Simulation summary

DFT-PBEsol predicts that Ir2P [Fm-3m] has a volume of 14.2 Å³ per atom. Experimentally, Ir2P (Fm-3m) has a volume of 14.19 Å³/atom (diffraction). PBEsol+U predicts that a two-dimensional crystal of CuF2 has an ionization energy of 8.85 eV.